Benchmark for K2Au2P2Se6 (C2/m)

### Band gap
| source | value | notes |
|---|---|---|
| measured | 1.93 eV | powder, 295 K, diffuse reflectance absorption edge |
| mTASK | 2.46 eV | calculated |
| ωB97X | 6.53 eV | calculated |
| mBJ | 1.92 eV | calculated |
| optB86b-vdW | 0.86 eV | calculated |
| r2SCAN | 1.34 eV | calculated |
| LDA | 0.99 eV | calculated |
| r2SCAN+rVV10 | 1.24 eV | calculated |
| PBEsol | 0.70 eV | calculated |
| HSE06 | 1.76 eV | calculated |